PET-OMat-S+D3(BJ) (machine-learned potential) predicts that Hg₂SeTe [P4̄m2] has a cell volume per atom of 32.3 Å³/atom.
GGA-PBEsol predicts that CoFeB [Ima2] (+1.6% (001) biaxial strain, out-of-plane dimension fixed) has a near-Fermi-level density of states (DOS, window half-width ≈ 0.2 eV) of 0.718 states/eV per atom, a DOS spin polarization near EF of -24.49 %, a maximum site-projected spin moment of 2.031 μ_B and a mean in-plane stress (negative in compression) of 9.242 GPa.
GGA-PBE gives Zr₃Mo₃Bi₂ [R32] (-3% isotropic strain within the (0001) plane) (remark: doubtful) a near-Fermi-level density of states (DOS, window half-width ≈ 0.2 eV) of 0.580 states/eV per atom.
In the lab, unstrained HfO2 (P21/c) shows a highest zone-centre phonon of 773 cm⁻¹ (Raman scattering). r²SCAN predicts that anatase HfO₂ [I4₁/amd] (+1% (001) biaxial strain, out-of-plane dimension fixed) (remark: without LO-TO splitting) has a top zone-centre optical mode of 636 cm^-1.
Experiment gives unstrained TiAl2 (Cmmm) a volume of 16.09 Å³/atom (diffraction). GGA-PBE predicts that TiAl₂ [Cmmm] (-1.2% isotropic strain within the (001) plane) has a cell volume per atom of 15.7 Å³/atom.
GGA-PBE predicts that ZrTiSi₂ [P2₁/m] has a cell volume per atom of 16.4 Å³/atom.
GGA-PBE predicts that BaRhAgAs₂ [I4̄m2] (+1.5% isotropic strain within the (001) plane) has a computed VBM–CBM gap of 0.00 eV.
r²SCAN gives cubic perovskite BaCrO₃ (remark: not the ground state) an elastic stiffness c44 of 137.2 GPa, a maximum site-projected spin moment of 2.106 μ_B, a VRH Poisson's ratio of 0.302, a longitudinal wave speed cL in a polycrystal of 6.657 km/s, an aggregate shear-wave velocity VS of 3.547 km/s and an elastic Debye temperature θD of 514.5 K.
Experiment gives CaTiO3 (Pnma) a formation enthalpy of -1660.6 kJ/mol (298 K). MACE-MPA-0 (machine-learned potential) gives CaTiO₃ [Imma] a formation energy of -3.29 eV atom⁻¹.
GGA-PBEsol gives TaNb₅AsP₅ [Cm] (+2.25% isotropic strain within the (010) plane) an E(ε) − E(0) of 15.39 meV/atom and a mean in-plane stress (negative in compression) of 6.846 GPa.
PBE+U gives Fe2TiO5 [Cmcm] a maximum site-projected spin moment of 4.300 μ_B.
GGA-PBEsol predicts that ZrNb₂MoN₄ [P3̄m1] (-1% isotropic strain within the (112̄0) plane) has a lattice parameter a of 2.912 Å, a c lattice constant of 11.48 Å, a density of 8.373 g/cm³, an average nearest-neighbor distance of 2.189 Å, a shortest Zr–X distance (X in the first shell) of 2.288 Å and a maximum first-shell bond length around zirconium of 2.292 Å.
GGA-PBEsol gives B11 ZrAg [P4/nmm] an elastic Debye temperature θD of 311.0 K.
PET-OMAD-S (machine-learned potential) gives ScAuSTe [Pmm2] a frequency of the lowest Γ-point optical mode (negative values denote imaginary frequencies) of 55.50 cm^-1.
As measured, unstrained EuAg5 (P6/mmm) has a volume of 21.17 Å³/atom (diffraction). PET-OMat-S (machine-learned potential) gives EuAg5 [P6/mmm] (-1% biaxial strain in the (0001) plane) a cell volume per atom of 21.6 Å³/atom.
r²SCAN gives TaSi₂ [I4/mmm] a frequency of the lowest Γ-point optical mode (negative values denote imaginary frequencies) of 272.2 cm^-1.
Experiment gives Cs2WCl6 (Fm-3m) a volume of 29.87 Å³/atom (293 K, diffraction). MACE-MPA-0 (machine-learned potential) predicts that vacancy-ordered double perovskite Cs₂WCl₆ has a cell volume per atom of 33.8 Å³/atom.
GGA-PBE gives K3Re2OBr10 [I4/mmm] (-2% uniaxial strain along [001]) a maximum site-projected spin moment of 0.975 μ_B.
LDA predicts that alpha-MnSO₄ (+0.75% isotropic strain within the (100) plane) has an electron effective mass m* of 1.89 m_0.
SevenNet-l3i5 (machine-learned potential) predicts that NaLiTaNbO₆ [R3] has a formation energy of -2.55 eV atom⁻¹.
GGA-PBE predicts that CoNiSi₄ [R3̄m] has a lattice parameter a of 3.805 Å, a c lattice constant of 18.67 Å, a density of 4.894 g/cm³ and an average nearest-neighbor distance of 2.311 Å.
MACE-MPA-0 (machine-learned potential) predicts that LuAlZr2O7 [Imma] has a frequency of the lowest Γ-point optical mode (negative values denote imaginary frequencies) of -353.1 cm^-1.
As measured, ScF3 (Pm-3m) at ambient pressure has a highest zone-centre phonon of 520 cm⁻¹ (powder, infrared absorption band). GGA-PBEsol predicts that ScF₃ [P3̄m1] (at a pressure of 12 GPa) (remark: without LO-TO splitting) has a top zone-centre optical mode of 524 cm^-1.
MACE-MPA-0 (machine-learned potential) predicts that L12 Ni3Fe [Pm-3m] (+1% biaxial strain in the (001) plane) has an E(ε) − E(0) of 1.941 meV/atom and a mean in-plane stress (negative in compression) of 2.712 GPa.
GGA-PBEsol predicts that Na2AgScF6 [Fm-3m] has a formation energy of -2.72 eV atom⁻¹.
LDA predicts that InGaMgO₄ [R3m] has a computed minimum vertical band gap of 2.224 eV.
GGA-PBEsol predicts that zincblende AlN (-1.6% isotropic strain within the (001) plane) has an E(ε) − E(0) of 4.876 meV/atom and a mean in-plane stress (negative in compression) of -4.688 GPa.
GGA-PBEsol predicts that PbRuO₃ [R3m] (constrained to the PbZrO₃ lattice) has a computed VBM–CBM gap of 0.00 eV.
HSE06@PBE gives GaAlAs2 [P3m1] (+1.5% biaxial strain in the (0001) plane) a computed minimum vertical band gap of 1.336 eV.
r2SCAN+rVV10 gives FeBN₂ [P6̄m2] an electronic density of states at the Fermi level N(EF) of 0.387 states/eV per atom and a mean magnitude of the group velocity on the Fermi surface of 3.474 10⁵ m/s.
PBE+U gives CdZnVO₄ [P4₃22] a cell volume per atom of 12.1 Å³/atom.
WC gives FePtNi₂ [R3̄m] a computed VBM–CBM gap of 0.00 eV.